defect chalcopyrite CdGa2Se4 (I-4): theory against experiment

Direct gap
- expt.: 2.43 eV (smallest direct gap, direct, optical absorption)
- expt.: 2.32 eV (smallest direct gap, thiogallate, 300 K, allowed transition, optical)
- expt.: 2.41 eV (smallest direct gap, optical absorption)
- calculated, PBE0: 3.08 eV
- calculated, SCAN: 1.82 eV
- calculated, PBE: 1.33 eV
- calculated, mBJ: 2.55 eV
- calculated, HSE06: 2.42 eV
- calculated, PBEsol: 1.36 eV
- calculated, HSE06@PBE: 2.26 eV
- calculated, revTPSS: 1.50 eV
- calculated, LDA: 1.27 eV
- calculated, PBEsol+D3: 1.25 eV
- calculated, r2SCAN: 1.93 eV
- calculated, GW (G0W0@r2SCAN): 2.80 eV
- calculated, PW91: 1.32 eV
- calculated, PBE+D3(BJ): 1.46 eV

Electron mass
- expt.: 0.14 m_e (single crystal, 13 K, analysis of measured exciton spectra)
- calculated, PBEsol: 0.13 m_e
- calculated, r2SCAN+D4: 0.18 m_e
- calculated, PBE: 0.138 m_e
- calculated, revTPSS: 0.146 m_e
- calculated, LDA: 0.121 m_e
- calculated, mBJ: 0.222 m_e
- calculated, r2SCAN: 0.166 m_e
- calculated, rSCAN: 0.165 m_e
- calculated, GLLB-SC: 0.166 m_e
- calculated, PBE+D3(BJ): 0.136 m_e
- calculated, r2SCAN+rVV10: 0.18 m_e
- calculated, PBE+U: 0.142 m_e
- calculated, PBE+D3: 0.142 m_e
- calculated, PBEsol+D3: 0.129 m_e

Bulk modulus
- expt.: 42 GPa (defect chalcopyrite, high-pressure X-ray diffraction)
- calculated, PBE+D3: 37.14 GPa
- calculated, PBE: 31.72 GPa
- calculated, MACE-MPA-0 (machine-learned potential): 32.03 GPa
- calculated, r2SCAN+rVV10: 41 GPa
- calculated, r2SCAN: 38 GPa
- calculated, PBEsol: 36.44 GPa
- calculated, PET-OMAD-S (machine-learned potential): 35.41 GPa

Band gap
- expt.: 2.47 eV (powder, 295 K, diffuse reflectance)
- expt.: 2.43 eV (single crystal, photoelectric measurements)
- calculated, vdW-DF2: 0.86 eV
- calculated, r2SCAN: 1.95 eV
- calculated, PBE0: 3.08 eV
- calculated, LDA: 1.27 eV
- calculated, DD-RSH-CAM with spin-orbit coupling: 2.75 eV
- calculated, PBE+D3(BJ): 1.46 eV
- calculated, PBEsol: 1.36 eV
- calculated, HSE06@PBE: 2.26 eV
- calculated, mBJ: 2.55 eV
- calculated, PBE: 1.33 eV
- calculated, HISS: 2.78 eV
- calculated, HSE06: 2.42 eV
- calculated, GW (G0W0@r2SCAN): 2.79 eV
- calculated, r2SCAN+rVV10: 1.96 eV

Volume
- expt.: 25.28 Å³/atom (diffraction)
- calculated, PET-OMAD-S+D3(BJ) (machine-learned potential): 24.06 Å³/atom
- calculated, SevenNet-l3i5+D3(BJ) (machine-learned potential): 25.6 Å³/atom
- calculated, PBEsol+D3: 24.42 Å³/atom
- calculated, r2SCAN+D4: 25.63 Å³/atom
- calculated, PBE: 27.01 Å³/atom
- calculated, revPBE: 28.41 Å³/atom
- calculated, r2SCAN: 26.1 Å³/atom
- calculated, vdW-DF2: 29.09 Å³/atom
- calculated, MACE-MPA-0 (machine-learned potential): 27.28 Å³/atom
- calculated, HSE06: 26.36 Å³/atom
- calculated, LDA: 24.55 Å³/atom
- calculated, PET-OMat-S (machine-learned potential): 27.12 Å³/atom
- calculated, PBEsol: 25.27 Å³/atom
- calculated, r2SCANh: 25.98 Å³/atom

Thermal expansion at 300 K
- expt.: 14 10⁻⁶/K (along a, 300 to 873 K)
- expt.: 4.9 10⁻⁶/K (along c, 300 to 873 K)
- calculated, PBEsol: 8.836 10⁻⁶/K
- calculated, PET-OMAD-S (machine-learned potential): 9.127 10⁻⁶/K